PBEsol run on monoclinic NiCoSi4 [C2/m, no. 12], -1.6% (001) biaxial strain finished: volume = 12.4 Å³ per atom
PBE run on hexagonal GaBiO3 [P6_3/mmc, no. 194] finished: volume = 14.0 Å³ per atom
PBEsol run on rocksalt LaAs [Fm-3m, no. 225] finished: volume = 28.6 Å³ per atom [measured: volume = 28.72 Å³/atom (diffraction)]
SevenNet-0 (machine-learned potential) run on orthorhombic PbRb2O3 [Cmcm, no. 63], uniaxial [100] strain of +1.6%, laterally clamped finished: energy relative to the unstrained cell = 1.052 meV/atom, uniaxial stress, positive in tension = 0.931 GPa
LDA run on h-BN [P63/mmc], -2% biaxial strain in the (0001) plane finished: energy relative to the unstrained cell = 26.60 meV/atom, mean in-plane stress, positive in tension = -26.09 GPa
SevenNet-0 (machine-learned potential) run on orthorhombic PdNiGeSi [Pmn2_1, no. 31] (remark: doubtful: it relaxed to a cell whose proportions differ from the given one's by over 8%) finished: bulk modulus = 140 GPa
PBEsol run on A-Gd2O3 finished: largest spin moment on one atom = 6.759 μB
HSE06@PBE run on delafossite InAgO2 [R-3m, no. 166] finished: calculated smallest direct gap = 2.463 eV [measured: smallest direct gap = 3.0 eV (3-layer polytype, powder, diffuse reflectance)]